First-principles data

compound	space group	case	theory	remark	result	observed
(111)-oriented Al3Cu surface	#221	slab thickness = 6.7 Å	PBEsol	-	surface energy σ 0.90 J/m²	-
Ga3InSe3S	#156	+2% biaxial strain in the (0001) plane, indexed on the ordered cell	PBE+D3(BJ)	-	a-axis lattice constant 3.863 angstrom; unit-cell edge length c 15.79 angstrom	-
Ti2Zr2HfN5	#160	-	PW91	-	near-Fermi-level density of states (DOS, window half-width ≈ 0.4 eV) 0.357 states/eV per atom	-
Al2AsSb	R3m	Cd substituting for Al (next to 3 As and 1 Sb), 1 in 14	rSCAN	-	calculated widest gap in the density of states around E_F 1.162 eV; calculated energy gap between occupied and unoccupied states 0.000 eV	-
(001)-oriented MoW2 surface	#69	slab thickness = 6.7 Å	PBEsol	-	work function Φ 4.97 eV	-
Sb4Se3Te3	#6	ultrathin sheet, 2-layer	LDA	doubtful	ionization potential 4.82 eV	-
PdPtFe2	#65	-	LDA	doubtful: it includes the strain energy of another functional's geometry	E_f -0.09 eV atom⁻¹	-
NiAgCaP2	#119	-	PBEsol	-	calculated VBM–CBM gap 0.00 eV	-
GaInS2	#160	-	HSE06@PBE	-	calculated VBM–CBM gap 1.57 eV	-
NbTiSr2O6	#87	Sc replacing Sr, substitution level 1/6	PBEsol	-	substitution energy 1.59 eV	-
Sn3S2Se4	#8	ultrathin sheet, number of layers: 1	PBE+D3(BJ)	doubtful	conduction band minimum below the vacuum level 5.09 eV	-
Ga2SSe	P-6m2	-	MACE-MPA-0+D3(BJ) (machine-learned potential)	-	Hill shear modulus 21.52 GPa; modulus of elasticity (Hill average) 54.33 GPa; elastic stiffness c11 105.7 GPa; elastic stiffness c12 33.04 GPa; elastic stiffness c13 14.26 GPa; elastic stiffness c33 44.90 GPa	-
ditantalum pentoxide	#12	Sn replacing Ta, with 25% tin	HSE06@PBE	doubtful	calculated widest gap in the density of states around E_F 3.104 eV	undoped Ta2O5 (Amm2): band gap 4.0 eV (powder, diffuse reflectance)
lithium bismuthate	#167	-	PBE	-	atomic volume 12.4 Å³ per atom	-
MoHfN2	#187	neutral Hf vacancy, supercell of 32 atoms	r2SCAN	-	average outward displacement of the defect's nearest neighbors -0.008 angstrom; displacement d_max of the most displaced host atom 0.155 angstrom	-
Y3ScCu4	Im-3m	neutral Sc vacancy, 32-atom cell, from the pure elements	PET-MAD-S 1.6 (machine-learned potential)	-	E_form 1.91 eV	-
GeCSi6	#8	-	LDA	-	near-Fermi-level density of states (DOS, window half-width ≈ 0.4 eV) 0.086 states/eV per atom; formation energy referenced to the C2/m phases of GeSi3 and CSi3 2.550 meV atom⁻¹	-
TiHfSi2	#11	Sc replacing Hf, doped with 25% scandium, biaxially strained by -0.8% in the ordered crystal's own (001) plane	PBE	-	near-Fermi-level density of states (DOS, window half-width ≈ 0.4 eV) 0.401 states/eV per atom	-
In2GaN3	I-4m2	(100) surface, 6.9 Å film	HSEsol	-	calculated VBM–CBM gap 1.42 eV	-
Sc5Si3	P63/mcm	neutral Sc vacancy (8-fold site), 32-atom cell	PBEsol	-	average outward displacement of the defect's nearest neighbors -0.010 angstrom; displacement d_max of the most displaced host atom 0.161 angstrom	-
HfZrNbS6	Cm	-	PBE+D3(BJ)	-	a-axis lattice constant 12.95 angstrom; lattice parameter b 3.503 angstrom; unit-cell edge length c 8.360 angstrom; density 5.037 g/cc; mean NN distance 2.500 angstrom; angle β between the conventional lattice vectors a and c 105.1 °	-
VNbS2Se2	-	ultrathin sheet	rSCAN	doubtful	work function Φ 5.65 eV	-
Cr2Nb2CN	#99	-	r2SCAN	-	near-Fermi-level density of states (DOS, window half-width ≈ 0.2 eV) 0.400 states/eV per atom	-
zinc-blende cadmium(II) telluride	-	neutral Te on the Cd site, Cd-rich case, periodic cell with 32 atoms	LDA	-	E_form 3.01 eV	-